Computed values

We ran DFT-HSE06 on the (001) NpSi surface [Cmcm] (film thickness 13.6 Å) and found that its density of states within about 0.2 eV of the Fermi level is 0.702 states/eV per atom.
We ran DFT-HSE06 on CuAl2-type NiTa2 [I4/mcm] and found that its volume is 15.4 Å³/atom. Measurements on it find a volume of 15.55 Å³/atom (diffraction).
We ran r2SCAN+D3(BJ)-ATM on a Bi-for-Sn substitution (Bi(Sn)) in cadmium metastannate [Pnma] (sublattice concentration 1/8) and found that its calculated widest gap near the Fermi level is 1.156 eV and its calculated gap between filled and empty levels is 0.000 eV. Measurements on undoped CdSnO3 (Pnma) find a band gap of 3.0 eV (powder).
When the (100) CaCo2Si2 surface [I4/mmm] (film thickness 9.6 Å) is calculated with DFT-HSE06, the work function is 4.04 eV.